Computed values

| Crystal | Space group | Case | Theory | Volume [A^3/atom] | measured |
|---|---|---|---|---|---|
| CdGa$_{2}$S$_{4}$ | Fd$\bar{3}$m, #227 | - | r2SCAN meta-GGA | 20.2 | CdGa2S4 (I-4): volume = 22.37 Å³/atom (diffraction) |
| Li$_{3}$O$_{4}$Ta | Pmn2$_{1}$, #31 | +0.5% [001] uniaxial strain | DFT (PBEsol) | 11.2 | unstrained Li3O4Ta (C2/c): volume = 9.43 Å³/atom (293 K, diffraction) |